First-principles data

## W2SSe3 [#156], -3.6% biaxial strain in the (0001) plane, other dimensions held
rev-vdW-DF2 results
mean distance to the nearest neighbour: 2.482 Å
shortest distance from W to its first shell of neighbours: 2.404 Å
longest distance from W to its first shell of neighbours: 2.526 Å

## D0c Pt3Al
DFT (LDA) results
density of states within about 0.2 eV of the Fermi level: 0.491 states/eV per atom

## C54 RuAl2, -2% uniaxial strain along [100]
PET-MAD-S 1.6 (machine-learned potential) results
energy relative to the unstrained cell: 5.725 meV/atom
uniaxial stress, positive in tension: -6.880 GPa

## Ge5Si3 [#156], +0.8% uniaxial strain along [1-100]
DFT-PBEsol results
calculated band gap: 0.19 eV

## hexagonal Mn5Si3 [P63/mcm]
MS2 results
density of states within about 0.4 eV of the Fermi level: 0.528 states/eV per atom
spin polarisation near the Fermi level: -12.24 %
largest spin moment on one atom: 3.124 μB
experimental value: ordered moment 2.3 μB (for Mn, the largest of the sites' moments)

## Zn5Se2Te3 [Cm]
r²SCAN+D4 results
remark: doubtful: it includes the strain energy of another functional's geometry
formation energy: -0.65 eV per atom

## Cu [#225]
DFT-PBEsol results
elastic constant C44: 91.23 GPa
experimental value: C44 75.4 GPa (cubic, single crystal, 298 K)

## MgZnAsCl [#156], at 3 GPa
DFT-PBEsol results
volume: 21.9 Å³ per atom

## hcp Ir, at 20 GPa
DFT-r2SCAN results
volume: 13.7 Å³ per atom
experimental value: Ir (Fm-3m) at ambient pressure: volume 14.15 Å³/atom (diffraction)

## ThCo2H2 [#191]
MS2 results
density of states within about 0.2 eV of the Fermi level: 0.648 states/eV per atom

## α-SnSe [Pnma], +0.75% shear strain between [001] and [100]
rev-vdW-DF2 results
mean distance to the nearest neighbour: 2.780 Å
shortest distance from Se to its first shell of neighbours: 2.779 Å
longest distance from Se to its first shell of neighbours: 2.827 Å

## Na2CrFeF6 [#12], -2% biaxial strain in the (001) plane
DFT-PBE results
net magnetic moment: 0.75 μB per atom

## Na6Ti2VF18 [P-3m1]
PBE+U results
volume: 14.2 Å³ per atom

## Fe4Co2PtNi [Amm2], -1.2% uniaxial strain along [100]
DFT-PBEsol results
volume: 11.5 Å³ per atom

## InGa3O6 [#8]
DFT-PBEsol results
calculated smallest direct gap: 1.871 eV
experimental value: In0.5Ga1.5O3 (alloy, monoclinic beta-Ga2O3 type (dominant), C2/m): band gap 4.55 eV (film)

## LaYSc2O6 [#6]
DFT-HSE06 results
calculated band gap: 4.73 eV

## Ba3TaTi2O9 [#65], -0.5% uniaxial strain along [001]
DFT-PBEsol results
longest distance from Ti to its first shell of neighbours: 2.048 Å
mean transverse strain: 0.129 %

## PbSc2ZrO6 [I-42m]
DFT-PBEsol results
hole mass (harmonic mean over directions): 1.352 m_e

## ZnSnF6 [Pm]
PBE0@PBE results
calculated band gap: 4.74 eV

## NiGeSe2 [#99]
r²SCAN+rVV10 results
remark: doubtful: it includes the strain energy of another functional's geometry
formation energy: 0.04 eV per atom

## SiGe [#156], -1% uniaxial strain along [1-100]
Tersoff (force field) results
volume: 21.2 Å³ per atom

## IrCoSi2 [#4], +2% uniaxial strain along [100]
DFT-PBEsol results
calculated band gap: 0.00 eV

## PbGeSe3 [#156], +3% biaxial strain in the (0001) plane
r²SCAN+rVV10 results
remark: doubtful: it relaxed to a cell whose proportions differ from the given one's by over 8%
volume: 25.4 Å³ per atom

## ZrSiO4 [#216]
DFT-PBEsol results
remark: doubtful
hole mass (harmonic mean over directions): 2.071 m_e

## Ba2ZrVS6 [#164], -0.75% biaxial strain in the (11-20) plane
DFT-PBE results
lattice constant a: 6.835 Å
lattice constant c: 5.868 Å
density: 4.235 g/cm³
mean distance to the nearest neighbour: 2.606 Å
shortest distance from S to its first shell of neighbours: 2.401 Å
longest distance from S to its first shell of neighbours: 2.539 Å

## L10 NiFe [#123]
DFT-PBE results
volume: 11.3 Å³ per atom
experimental value: volume 11.49 Å³/atom (diffraction)

## ZrS2 [#186]
optB88-vdW results
calculated band gap: 0.84 eV
experimental value: ZrS2 (phase not stated): band gap 1.68 eV (indirect)

## B1 ZrN, +1.5% biaxial strain in the (001) plane
DFT-r2SCAN results
density of states within about 0.2 eV of the Fermi level: 0.331 states/eV per atom
mean Fermi velocity: 10.18 10⁵ m/s
energy relative to the unstrained cell: 9.562 meV/atom
mean in-plane stress, positive in tension: 8.502 GPa

## NaLaTi2Se6 [Amm2]
DFT-PBE results
density: 4.709 g/cm³
mean distance to the nearest neighbour: 2.551 Å
lattice constant a: 9.869 Å
lattice constant b: 7.070 Å
lattice constant c: 7.393 Å
mean distance from the Se site to its 2 nearest neighbours: 2.560 Å

## TaNb2B2 [#127], +4.5% biaxial strain in the (001) plane, other dimensions held
DFT (LDA) results
calculated band gap: 0.00 eV

## PtAs2 [#205]
MACE-MPA-0 (machine-learned potential) results
longitudinal speed of sound in a polycrystal: 4.772 km/s
transverse speed of sound in a polycrystal: 2.622 km/s
elastic Debye temperature: 329.6 K
experimental value: Debye temperature 325 K (approximate)

## CdZnS2 [#160], -0.5% biaxial strain in the (10-10) plane
DFT-PBE results
calculated band gap: 1.41 eV